Calculated properties

tetragonal perovskite strontium tin oxide, P = 1.5 GPa
functional: LDA
cell volume per atom: 13 Å3/atom
measured: SrSnO3 (Pnma) at ambient pressure: volume 13.13 Å³/atom (diffraction)

tetragonal BaPdRuGe$_{2}$ [#119]
functional: PBEsol
cell volume per atom: 21 Å3/atom

orthorhombic Ti$_{4}$Pd$_{4}$AgAu$_{3}$ [#44]
functional: PET-OMat-S (machine-learned potential)
cell volume per atom: 16 Å3/atom

Gd4SnPTe2 [Imma], C2/m order with 62% unlike pairs
functional: r2SCAN
cell volume per atom: 29 Å3/atom

rhombohedral Nb$_{2}$CuAl$_{3}$ [#166]
functional: PBEsol
cell volume per atom: 15 Å3/atom

hexagonal Hf$_{4}$SnC$_{2}$As [#187]
functional: LDA
cell volume per atom: 16 Å3/atom

Sr2IrPt3In4 [P-4m2], at 3 GPa
functional: r2SCAN
cell volume per atom: 22 Å3/atom

C16H4F6P2S2 [P-1]
functional: r2SCAN+D3(BJ)
cell volume per atom: 12 Å3/atom

SeO2 [P42/mbc]
functional: rev-vdW-DF2
cell volume per atom: 15 Å3/atom
measured: volume 14.65 Å³/atom (173 K, diffraction)

GdCuSTe [R-3m], -0.5% uniaxial strain along [0001]
functional: PBEsol
cell volume per atom: 23 Å3/atom

cubic SiC$_{2}$N$_{4}$ [#224]
functional: PBEsol
cell volume per atom: 21 Å3/atom

TiTaMn4 [F-43m]
functional: SevenNet-0 (machine-learned potential)
cell volume per atom: 13 Å3/atom

rhombohedral AlBSb$_{2}$ [#160], (10$\bar{1}$0)-plane biaxial strain: +0.75%
functional: MACE-MPA-0 (machine-learned potential)
cell volume per atom: 24 Å3/atom

monoclinic CuSnSiP$_{3}$ [#8]
functional: PBEsol
cell volume per atom: 20 Å3/atom

monoclinic TaNb$_{10}$ [#12]
functional: PBEsol
cell volume per atom: 17 Å3/atom

triclinic C$_{10}$H$_{8}$Cl$_{2}$AgI$_{2}$N$_{2}$ [#2]
functional: HSE06+D3(BJ)
cell volume per atom: 14 Å3/atom

monoclinic NaZrPO$_{5}$ [#15], (001)-plane biaxial strain: +1.2%
functional: PBEsol
cell volume per atom: 13 Å3/atom

cotunnite-type cadmium difluoride, (010)-plane biaxial strain: +3%
functional: r2SCAN
cell volume per atom: 12 Å3/atom
measured: unstrained CdF2 (Fm-3m): volume 13.03 Å³/atom (diffraction)

tetragonal CdPbSeTe [#129]
functional: PET-MAD-S 1.6 (machine-learned potential)
cell volume per atom: 30 Å3/atom

tetragonal RuCo$_{2}$Ir$_{2}$ZnGa$_{2}$ [#99]
functional: r2SCAN
cell volume per atom: 13 Å3/atom

Zn3SeTe2 [C222], +0.75% biaxial strain in the (001) plane
functional: r2SCAN
cell volume per atom: 24 Å3/atom

orthorhombic ordered Cd$_{0.25}$Hg$_{0.5}$Zn$_{0.25}$O [#65]
functional: PBEsol
cell volume per atom: 13 Å3/atom

rhombohedral LiH$_{3}$N$_{3}$C$_{3}$Se$_{3}$Cl [#160], P = 4 GPa
functional: r2SCAN+D3(BJ)
cell volume per atom: 15 Å3/atom

Ni2AgCu2 [I4mm]
functional: PET-OMat-S (machine-learned potential)
cell volume per atom: 13 Å3/atom